Formula	Space group	System	Functional	Remark	Result	measured
monoclinic W3Mo2Si10	#12	-0.5% uniaxial strain along [001]	GGA-PBEsol	-	electronic density of states near the Fermi level (within about 0.4 eV) 0.123 states/eV per atom; total energy per atom referenced to zero strain 0.468 meV per atom; uniaxial stress (tension positive) -2.127 GPa	-
Sn5SbAs6	Cm	-	GGA-PBEsol	-	electronic density of states near the Fermi level (within about 0.4 eV) 0.398 states/eV per atom	-
orthorhombic TlIn	#74	-	LDA	-	electronic density of states near the Fermi level (within about 0.4 eV) 0.481 states/eV per atom; configurational energy (R-3m ordering taken as zero) 0.784 meV per atom	-
trigonal AlTa5C6	#164	-	GGA-PBE	-	electronic density of states near the Fermi level (within about 0.4 eV) 0.275 states/eV per atom	-
Ge2Si5C5	Cm	+3.38% shear strain between [010] and [100]	LDA	-	electronic density of states near the Fermi level (within about 0.4 eV) 0.133 states/eV per atom	-
W2MoReS8	Pmm2	+0.75% uniaxial strain along [100]	GFN1-xTB (tight binding)	doubtful: it relaxed to a cell whose proportions differ from the given one's by over 8%	electronic density of states near the Fermi level (within about 0.4 eV) 0.213 states/eV per atom; total energy per atom referenced to zero strain 0.299 meV per atom; uniaxial stress (tension positive) 0.885 GPa	-
hexagonal AuCu3Sn4	#187	+1.8% shear strain between [1-100] and [0001]	GGA-PBEsol	-	electronic density of states near the Fermi level (within about 0.4 eV) 0.341 states/eV per atom; total energy per atom referenced to zero strain 0.909 meV per atom; shear stress component 0.838 GPa	-
L10 CoPt	P4/mmm	spins ferromagnetic	GGA-PBEsol	-	electronic density of states near the Fermi level (within about 0.4 eV) 1.169 states/eV per atom; spin polarisation of the electronic states near the Fermi level -63.59 %; maximum site-projected spin moment 2.004 μB	CoPt (P4/mmm): ordered moment 1.7 μB (for Co, on a powder)
trigonal MoSi3C4	#156	-	LDA	doubtful: the average over energy may be far from the value at the Fermi level itself, and can even change the other way	electronic density of states near the Fermi level (within about 0.4 eV) 0.226 states/eV per atom	-
Ge6Si5C	P3m1	at 10 GPa	GFN1-xTB (tight binding)	-	electronic density of states near the Fermi level (within about 0.4 eV) 0.099 states/eV per atom	-
trigonal TiMoS2Se2	#156	-	optB88-vdW	-	electronic density of states near the Fermi level (within about 0.4 eV) 0.245 states/eV per atom	-
trigonal CrHf4NbN6	#164	+1.2% uniaxial strain along [0001]	r2SCAN+rVV10	-	electronic density of states near the Fermi level (within about 0.4 eV) 0.292 states/eV per atom; spin polarisation of the electronic states near the Fermi level -3.94 %; maximum site-projected spin moment 2.261 μB	-
monoclinic W3Mo5N8	#8	-	vdW-DF-cx	-	electronic density of states near the Fermi level (within about 0.4 eV) 0.398 states/eV per atom	-
orthorhombic MnZn6	#65	-	AM05	-	electronic density of states near the Fermi level (within about 0.4 eV) 0.491 states/eV per atom; spin polarisation of the electronic states near the Fermi level -35.35 %; maximum site-projected spin moment 2.762 μB	-
hexagonal Hf6AlSiC4	#187	on the lattice of Ti6AlSiC4	optB88-vdW	-	electronic density of states near the Fermi level (within about 0.4 eV) 0.242 states/eV per atom	-
hexagonal molybdenum monophosphide	#194	started as P63/mmc	LDA	-	electronic density of states near the Fermi level (within about 0.4 eV) 0.421 states/eV per atom	-